First-principles data

RbAu₄In₆ (No. 187)
functional: DFT-r2SCAN
lattice constant a: 8.192 Å
lattice constant c: 4.480 Å
density: 9.962 g/cm³
mean distance to the nearest neighbour: 2.924 Å
observed: a = 8.079, c = 4.486 Å (293 K, X-ray diffraction)

Fe₂PtPdNi₄ (No. 38), -0.5% uniaxial strain along [001]
functional: DFT-PBEsol
lattice constant a: 3.618 Å
lattice constant b: 7.234 Å
lattice constant c: 7.258 Å
density: 11.33 g/cm³
mean distance to the nearest neighbour: 2.477 Å
shortest distance from Fe to its first shell of neighbours: 2.456 Å

TbCo₈Si₃ (No. 15)
functional: DFT-PBE
lattice constant a: 6.263 Å
lattice constant b: 13.63 Å
lattice constant c: 7.397 Å
β of the conventional cell: 112.8 °

MgZn₄S₅ (No. 160), -1.5% biaxial strain in the (0001) plane
functional: DFT-PBE
lattice constant a: 3.824 Å
lattice constant c: 48.11 Å
density: 3.647 g/cm³
mean distance to the nearest neighbour: 2.355 Å
shortest distance from S to its first shell of neighbours: 2.349 Å
longest distance from S to its first shell of neighbours: 2.469 Å

L10 CoPt, spins alternating (001) planes
functional: DFT-PBEsol
lattice constant a: 2.674 Å
lattice constant c: 3.596 Å
density: 16.41 g/cm³
mean distance to the nearest neighbour: 2.609 Å
observed: CoPt (P4/mmm): a = 2.691, c = 3.684 Å (diffraction); CoPt (phase not stated): density = 15.74 g/cm³ (annealed, partially ordered)

Sn₄S₂SeTe (No. 6), -1% biaxial strain in the (001) plane
functional: rev-vdW-DF2
lattice constant a: 4.522 Å
lattice constant b: 4.126 Å
lattice constant c: 23.32 Å
density: 5.691 g/cm³
mean distance to the nearest neighbour: 2.728 Å
shortest distance from Se to its first shell of neighbours: 2.763 Å

HfNbN2 (Imma), at 5 GPa
functional: DFT-PBEsol
lattice constant a: 6.242 Å
lattice constant b: 8.822 Å
lattice constant c: 6.241 Å
density: 11.57 g/cm³
mean distance to the nearest neighbour: 2.198 Å
shortest distance from Nb to its first shell of neighbours: 2.205 Å

VPtNi (No. 47)
functional: DFT-PBEsol
lattice constant a: 2.656 Å
lattice constant b: 3.591 Å
lattice constant c: 7.968 Å
density: 13.31 g/cm³
mean distance to the nearest neighbour: 2.539 Å
shortest distance from Ni to its first shell of neighbours: 2.436 Å

TaNb₂P₃ (No. 8), -4.5% uniaxial strain along [010]
functional: DFT-PBEsol
lattice constant a: 11.94 Å
lattice constant b: 3.167 Å
lattice constant c: 10.11 Å
density: 8.325 g/cm³
mean distance to the nearest neighbour: 2.499 Å
shortest distance from Nb to its first shell of neighbours: 2.494 Å

Ge₂Sb₂S₂Te₃ (No. 8), at 2 GPa
functional: DFT-r2SCAN
lattice constant a: 12.90 Å
lattice constant b: 5.841 Å
lattice constant c: 9.185 Å
density: 5.549 g/cm³
mean distance to the nearest neighbour: 2.625 Å
shortest distance from Sb to its first shell of neighbours: 2.618 Å

ZrHf₂TiS₈ (No. 21), +2% uniaxial strain along [001]
functional: DFT-PBE
lattice constant a: 6.997 Å
lattice constant b: 11.06 Å
lattice constant c: 7.225 Å
density: 4.472 g/cm³
mean distance to the nearest neighbour: 2.481 Å
shortest distance from Hf to its first shell of neighbours: 2.521 Å

1T-chromium disulfide
functional: rev-vdW-DF2
lattice constant a: 3.307 Å
lattice constant c: 5.306 Å
density: 3.836 g/cm³
mean distance to the nearest neighbour: 2.339 Å
shortest distance from Cr to another atom: 2.339 Å

InAl₂N₃ (No. 156), -1.5% biaxial strain in the (0001) plane
functional: DFT-PBEsol
lattice constant a: 3.181 Å
lattice constant c: 8.073 Å
density: 4.949 g/cm³
mean distance to the nearest neighbour: 1.915 Å
shortest distance from In to its first shell of neighbours: 2.071 Å
longest distance from In to its first shell of neighbours: 2.165 Å

Ni20Zn3B6 (Fm-3m)
functional: DFT-PBE
lattice constant a: 10.48 Å
observed: a = 10.555 Å (diffraction)

Hf₂ZrTiSe₈ (No. 164)
functional: r2SCAN+D3(BJ)
lattice constant a: 3.711 Å
lattice constant c: 24.56 Å
density: 6.395 g/cm³
mean distance to the nearest neighbour: 2.643 Å
shortest distance from Ti to its first shell of neighbours: 2.587 Å
longest distance from Ti to its first shell of neighbours: 2.587 Å

Al₅PAs₃Sb (No. 44), -1.2% biaxial strain in the (001) plane
functional: DFT-PBE
lattice constant a: 4.044 Å
lattice constant b: 4.044 Å
lattice constant c: 29.22 Å
density: 3.562 g/cm³
mean distance to the nearest neighbour: 2.476 Å
shortest distance from P to its first shell of neighbours: 2.419 Å

YB₂C₂ (No. 127)
functional: DFT-PBE
lattice constant a: 5.349 Å
lattice constant c: 3.581 Å
density: 4.362 g/cm³
mean distance to the nearest neighbour: 1.756 Å
observed: a = 5.351, c = 3.561 Å (powder X-ray diffraction)

cubic monostrontium ruthenate (No. 221), at 5 GPa
functional: DFT-PBE
lattice constant a: 3.925 Å
density: 6.499 g/cm³
mean distance to the nearest neighbour: 2.125 Å
shortest distance from Sr to its first shell of neighbours: 2.775 Å
longest distance from Sr to its first shell of neighbours: 2.775 Å
change in volume: -2.839 %
observed: SrRuO3 (orthorhombic, Pnma) at ambient pressure: density = 6.484 g/cm³

CaMg₂Fe₂O₅ (No. 8)
functional: PBE+U
lattice constant a: 9.806 Å
lattice constant b: 4.508 Å
lattice constant c: 6.946 Å
β of the conventional cell: 134.8 °

Mg₄Sn₃SiN₈ (No. 156)
functional: DFT-PBE
lattice constant a: 6.737 Å
lattice constant c: 5.496 Å
density: 4.562 g/cm³
mean distance to the nearest neighbour: 1.956 Å

AgCu₃Mn₂F₁₂ (No. 65)
functional: PBE+U
lattice constant a: 6.808 Å
lattice constant b: 6.848 Å
lattice constant c: 9.950 Å

MgV₂O₆ (magnesium metavanadate) (No. 12)
functional: DFT-PBEsol
lattice constant a: 9.876 Å
lattice constant b: 3.464 Å
lattice constant c: 6.998 Å
density: 3.114 g/cm³
mean distance to the nearest neighbour: 1.736 Å
β of the conventional cell: 98.15 °
observed: a = 9.296, b = 3.5, c = 6.741 Å (monoclinic brannerite-type, powder XRD, on the paper's own axes)

BaSrHf₂S₆ (No. 187)
functional: DFT-PBEsol
lattice constant a: 6.714 Å
lattice constant c: 6.072 Å
density: 5.424 g/cm³
mean distance to the nearest neighbour: 2.684 Å

Ni₂GeSi (No. 31)
functional: DFT-PBE
lattice constant a: 3.402 Å
lattice constant b: 5.331 Å
lattice constant c: 5.723 Å
density: 6.979 g/cm³
mean distance to the nearest neighbour: 2.322 Å
shortest distance from Ni to its first shell of neighbours: 2.280 Å